DFT results

Au5Rb [P6/mmm, #191] | vdW-DF-cx | DOS near E_F (about ±0.2 eV) 0.213 states/eV per atom
SnGeO4 [Cmmm], +4.5% uniaxial strain along [100] | GW (G₀W₀@LDA) | theoretical energy band gap 2.5 eV
CdPbS2 [P4/mmm, #123] | PBEsol | calculated density 7.000 g cm⁻³ | ⟨d_NN⟩ 2.828 Å | lattice parameter a 4.011 Å | c-axis lattice parameter 5.657 Å | mean bond length between the Pb site and its 6 nearest neighbours 2.834 Å
NiSi2W [P4/mmm, #123] | MACE-MPA-0 (machine-learned potential) | elastic stiffness coefficient c44 52.76 GPa | ν (Hill average) 0.389 | longitudinal sound velocity v_l (polycrystalline) 5.848 km/s | transverse acoustic velocity v_T in polycrystalline form 2.495 km/s | θ_D^el 359.3 K
Hf4N7Zr3 [R-3m, #166], -1% [0001] uniaxial strain | PBEsol | DOS near E_F (about ±0.4 eV) 0.298 states/eV per atom | ΔE vs. the undeformed cell 1.264 meV atom⁻¹ | uniaxial stress (tension positive) -3.422 GPa
LuO7Si2Y [C2/m, #12], biaxial ε_∥ = -0.5%, (100) plane | HSE06@PBE | theoretical energy band gap 6.7 eV
ordered W0.25Mo0.75O2 [P-6m2, #187], +2% [1-100] uniaxial strain | rev-vdW-DF2 | cell volume per atom 12 A^3/atom
Si11Sn [Pmm2, #25] | HSE06 (remark: doubtful: the step to a band edge, which was taken from another method's bands, may not hold here) | theoretical energy band gap 0.8 eV
Ni7Si4 [P-6m2, #187], +3% (0001) biaxial strain, out-of-plane dimension fixed | SCAN | DOS near E_F (about ±0.4 eV) 0.504 states/eV per atom
Cd2GeHfO6 [R3, #146] | PET-OMat-S (machine-learned potential) | lowest ω_opt(Γ) (< 0 if imaginary) 61.03 cm-1
ordered Hf0.25Zr0.75Se2 [Cmmm, #65] | PBE (remark: doubtful) | DOS near E_F (about ±0.4 eV) 0.406 states/eV per atom
HfZrGe2O8 [I-4] | r²SCAN | average electron effective mass 0.87 m₀
ordered Mo0.5W0.5S2 [P-6m2, #187], biaxial ε_∥ = -0.8%, (0001) plane | GLLB-SC | average electron effective mass 0.58 m₀
CdPdSi [Fmmm, #69], at 4.5 gigapascals | PBEsol | cell volume per atom 16 A^3/atom
AgHf2 [Fmmm, #69] | SevenNet-l3i5 (machine-learned potential) | cell volume per atom 21 A^3/atom
Al3Ga3N5Sb [Cm, #8] | PBE+D4 (remark: doubtful) | DOS near E_F (about ±0.4 eV) 0.114 states/eV per atom
CoNi6Pt7 [C2/m, #12], +0.5% [001] uniaxial strain | LDA | cell volume per atom 13 A^3/atom
NbS6W2, nanosheet, uniaxial strain ε_xx = +2.4%, x ∥ shortest lattice vector | LDA | WF 6.0 eV
MgS2SeZn2 [P3m1, #156], biaxial ε_∥ = -1.5%, (0001) plane | LAK | cell volume per atom 22 A^3/atom
PbSSeZn [P3m1, #156], at 1.5 gigapascals | r²SCAN | cell volume per atom 27 A^3/atom
Cl3Ge2Mg2N3 [R3, #146] | PBEsol | hole effective mass (harmonic mean over directions) 1.316 m₀
O8SiWZr2 [R3m, #160], +2.25% [0001] uniaxial strain | r²SCAN | cell volume per atom 26 A^3/atom
GeO6Ru2Sr [P4/mmm, #123], at 2 gigapascals | PBEsol | cell volume per atom 12 A^3/atom
F3LiTa [P63/mmc, #194] | PBEsol | lattice parameter a 5.470 Å | c-axis lattice parameter 6.603 Å | calculated density 4.753 g cm⁻³ | ⟨d_NN⟩ 1.874 Å | distance from lithium to the closest atom in its first coordination shell 1.810 Å | largest Li–ligand distance in the first coordination shell 1.810 Å
AlGa2Sb3 [P3m1, #156] | PBEsol | G_Hill 30.34 GPa | Hill-averaged Young's modulus 76.35 GPa | elastic stiffness coefficient c11 98.70 GPa | elastic stiffness coefficient c12 33.50 GPa | elastic stiffness coefficient c13 26.28 GPa
GdO3Sc [Pnma, #62], -0.8% [010] uniaxial strain | rigid-ion Morse (force field) | cell volume per atom 13 A^3/atom [measured: unstrained GdO3Sc (Pnma): volume 12.47 Å³/atom (diffraction)]
ilmenite NiTiO3 [R-3], +2.4% uniaxial strain along [1-100], other dimensions held | PBE (remark: doubtful) | hole effective mass (harmonic mean over directions) 7.227 m₀
GeBi2Se4, sheet | PBEsol (remark: doubtful) | WF 4.9 eV
Li2PdCrO4 [C2/m] | PBE+U | highest spin magnetic moment among all atomic sites 2.930 μ_B
HfO6SnSr2 [P4/mmm, #123] | PBE | heat of formation -2.8 eV atom⁻¹
Ba2HfZrO6 [P4/mmm], +3% uniaxial strain along [100] | PET-OMat-S (machine-learned potential) | cell volume per atom 15 A^3/atom
LaLuAl2O6 [R32], +3% biaxial strain in the (0001) plane | PBE (remark: doubtful) | average electron effective mass 0.50 m₀